DFT results

Task: estimate the GGA-PBEsol result for In2Al4As5Bi [P3m1].
Answer: average volume per atom 26 Å³/atom

Q: What does MS1 give for HfTaGaC [P-3m1]?
A: The average volume per atom is 15 Å³/atom.

Q: What does r²SCAN give for Mg2La3YO8 [Amm2]?
A: The average volume per atom is 13 Å³/atom.

Experimentally, C9H5N (P-1) at ambient pressure has a volume of 11.57 Å³/atom (173 K, diffraction).
Q: What does r2SCAN+rVV10 give for C9H5N [P-1] (under an applied pressure of 4 GPa)?
A: The average volume per atom is 9 Å³/atom.

Q: What does GFN1-xTB (tight binding) give for GaB3NPAs2 [Cm]?
A: The average volume per atom is 13 Å³/atom.

Task: estimate the r²SCAN result for RbAlP [C2/m] (uniaxial strain ε = -1.6% along [010]).
Answer: average volume per atom 26 Å³/atom

Q: What does HSE give for Ca2HfSe4 [P21/m]?
A: The average volume per atom is 29 Å³/atom.

Q: What does rVV10 give for Pb5H10N2Te2 [C2/c] (under an applied pressure of 6 GPa)?
A: The average volume per atom is 15 Å³/atom.

Task: estimate the SG4 result for AgAuGa2Se4 [I-4] (uniaxial strain ε = +1.5% along [100]).
Answer: average volume per atom 24 Å³/atom

Q: What does PET-OMAD-S+D3(BJ) (machine-learned potential) give for Al2Se3S2 [Cm] (uniaxial strain ε = -1% along [010])?
A: The average volume per atom is 21 Å³/atom.

Q: What does MACE-MPA-0 (machine-learned potential) give for FeRhPt [P4/nmm]?
A: The average volume per atom is 14 Å³/atom.

Q: What does rVV10 give for xenon [P63/mmc] (under an applied pressure of 4 GPa)?
A: The average volume per atom is 41 Å³/atom.